DFT results

Task: estimate the DFT (r2SCAN) result for LiNbO3-type ReLiO3(11-20) (t_film = 7.6 Å).
Answer: work function φ 4.46 eV

Q: What does DFT (r2SCAN) give for PdRb2Se2(100) in #71 (t_film = 7.6 Å)?
A: The average nearest-neighbor distance is 2.785 Å, the slab thickness between the outermost nuclei is 6.484 Å and the shortest interatomic distance d_min is 2.356 Å.

Task: estimate the SevenNet-0+D3(BJ) (machine-learned potential) result for AlGa4BAs4Sb2 in #8.
Answer: modulus of rigidity (Hill average) 23.28 GPa, Young's modulus (Voigt–Reuss–Hill average) 62.66 GPa, highest Gamma-point phonon wavenumber of the calculated cell 567.1 cm^-1, energy of mixing ΔE_mix (reference states: Ga2BAs2Sb and Ga2AlAs2Sb, both in space group Imm2) 16.72 meV per atom, VRH Poisson's ratio 0.345 and calculated Vickers hardness (empirical relation) 3.516 GPa

Task: estimate the DFT-LDA result for a neutral Sc antisite on the In site (ScIn) (10-fold site) in In4Co2Sc3 in #174 (27-atom supercell, elemental reference states) (remark: doubtful: it includes the strain energy of another functional's geometry).
Answer: ΔEf -0.05 eV

Q: What does PBEsol+U+SOC give for Pu2SOF2 in #115?
A: The highest spin magnetic moment among all atomic sites is 4.738 μB and the largest absolute orbital contribution to an atom's magnetic moment is 3.566 μB.

Task: estimate the PET-OMat-S (machine-learned potential) result for Ta3HfSb4 in #146.
Answer: modulus of rigidity (Hill average) 54.19 GPa, Young's modulus (Voigt–Reuss–Hill average) 142.9 GPa, highest Gamma-point phonon wavenumber of the calculated cell 205.4 cm^-1, energy of mixing ΔE_mix (reference states: HfSb and TaSb, both in space group P213) -1.927 meV per atom, VRH Poisson's ratio 0.319 and polycrystalline longitudinal sound velocity 4.098 km s⁻¹

Q: What does DFT (r2SCAN) give for Mg4CaSrAs2P2 in #65?
A: The CBM effective mass is 0.30 m_e.

Q: What does HSEsol give for Ni4RuCo5Rh2 in #8?
A: The computed Eg is 0.00 eV.

Q: What does HSEsol give for the (100) surface of In4S3Se3 in C2 (14.7 Å film)?
A: The computed Eg is 1.10 eV.

Task: estimate the DFT (r2SCAN) result for a neutral Mn antisite on the Pd site (MnPd) (site 2 of 5) in Pd14MnHf in #123 (32 atoms per supercell).
Answer: mean density of states in a window of roughly ±0.4 eV centred on EF 0.867 states/eV per atom, spin polarization around the Fermi energy -8.91 %, total spin magnetic moment of the cell 15.07 μB and highest spin magnetic moment among all atomic sites 4.168 μB

Q: What does DFT (PBEsol) give for La substituting for Y (next to 3 N) in Y8CN3 in R-3m (1 in 32)?
A: The mean density of states in a window of roughly ±0.4 eV centred on EF is 0.822 states/eV per atom.

Task: estimate the HSEsol result for huanzalaite (magnesium tungstate).
Answer: computed maximum bandgap in the neighbourhood of the Fermi energy 4.909 eV and computed E_LUMO − E_HOMO 4.909 eV
In experiments on it, the optical gap is 4.17 eV (at an unstated temperature, by ultraviolet–visible spectroscopy, on a sample made by solid-state reaction).

Q: What does hybrid DFT (HSE06) give for ScLa2(10-10) in #155 (t_film = 5.3 Å)?
A: The mean density of states in a window of roughly ±0.2 eV centred on EF is 0.968 states/eV per atom.

Task: estimate the r2SCAN+SOC result for SrAuCuGe2 in I-4m2.
Answer: mean density of states in a window of roughly ±0.4 eV centred on EF 0.315 states/eV per atom

Task: estimate the hybrid DFT (HSE06) result for Pd2Ca4N in #139.
Answer: mean density of states in a window of roughly ±0.4 eV centred on EF 0.379 states/eV per atom

Task: estimate the hybrid DFT (HSE06) result for Hg2Cd3Se4Te in #1.
Answer: computed maximum bandgap in the neighbourhood of the Fermi energy 0.548 eV and computed E_LUMO − E_HOMO 0.548 eV